{"compound": "triclinic Fe17O18", "space_group": "P-1, #2", "method": "r2SCAN+U", "bulk modulus B [GPa]": 166}
{"compound": "Ca2SiO4", "space_group": "P-3m1", "method": "r2SCAN", "mean atomic volume [Å³/atom]": 13.9, "observed": "Ca2SiO4 (P21/c): volume = 12.37 Å³/atom (diffraction)"}
{"compound": "monoclinic N2H11SO8P", "space_group": "P21, #4", "method": "HSE06", "calculated E_gap [eV]": 7.19}
{"compound": "Zr5H8", "space_group": "I4/m", "system": "element: H", "method": "r2SCAN, harmonic", "one-dimensional root-mean-square displacement of hydrogen at 298 K from r2SCAN [Å]": 0.133}
{"compound": "trigonal In7Sr2", "space_group": "P-3m1, #164", "method": "r2SCAN", "G-modulus [GPa]": 14, "elastic modulus (E) [GPa]": 37}
{"compound": "tetragonal thallium indium ditelluride", "method": "HSE06", "calculated Eg^dir [eV]": 1.08, "calculated band gap in the presence of spin-orbit coupling [eV]": 0.84, "observed": "band gap = 0.86 eV (indirect)"}
{"compound": "orthorhombic ScCuSe2(100) slab", "space_group": "Pnma, #62", "method": "r2SCAN+rVV10", "valence band maximum below the vacuum level [eV]": 5.67}
{"compound": "rhombohedral Sn4CaTe5", "space_group": "R-3m, #166", "method": "r2SCAN+rVV10", "E_form [eV per atom]": -0.58}
{"compound": "orthorhombic Cr2Zr(113) slab", "space_group": "Cmcm, #63", "method": "r2SCAN", "γ_surf [J m⁻²]": 2.07}
{"compound": "α-molybdenum disilicide", "system": "temperature: 300", "method": "r2SCAN", "relative weight of four-phonon processes in the scattering of heat-conducting phonons at 300 K (r2SCAN Boltzmann transport) [%]": 7.0, "phonon mean-free-path at a normalised accumulated thermal conductivity of 0.5 at 300 K (Peierls–Boltzmann equation, r²SCAN) [nm]": 44.5}
{"compound": "tetragonal dinickel nitride (Ni2N)", "space_group": "P4/mmm, #123", "method": "r2SCAN", "mean atomic volume [Å³/atom]": 9.3}
{"compound": "tetragonal ZnNi3", "space_group": "I4/mmm, #139", "method": "r2SCAN", "mean atomic volume [Å³/atom]": 11.0}
{"compound": "rock-salt dysprosium phosphide", "method": "r2SCAN", "remark": "4f moments left out", "net spin moment [μB/atom]": 0.00}
{"compound": "hexagonal Fe6Si2B", "space_group": "P-62m, #189", "method": "r2SCAN", "E_form [eV per atom]": -0.27}
{"compound": "stannite ZnCu2SiTe4", "method": "r2SCAN", "E_form [eV per atom]": -0.23}
{"compound": "triclinic MnSb2F12", "space_group": "P-1, #2", "method": "HSE06", "calculated Eg^dir [eV]": 4.31, "calculated band gap in the presence of spin-orbit coupling [eV]": 4.32}